Within PBEsol, SnHg2Zn2S5 (space group Imm2) is found to have a hole effective mass (harmonic mean over directions) of 1.337 m0.
In<sub>4</sub>Ga<sub>3</sub>AlN<sub>8</sub> (space group P3m1) was studied in r²SCAN, where its hole effective mass (harmonic mean over directions) equals 0.347 m0.
In<sub>2</sub>Ga<sub>2</sub>AlP<sub>5</sub> (space group C222) was studied in MS2, where its hole effective mass (harmonic mean over directions) equals 0.260 m0.
3R-moly disulfide ((0001) in-plane biaxial strain of +0.5%) was studied in PBEsol, where its hole effective mass (harmonic mean over directions) equals 0.628 m0. Measurements on unstrained MoS2 (2H, P63/mmc) find a hole mass of 0.8 m_e (in the basal plane, 20 K, ARPES).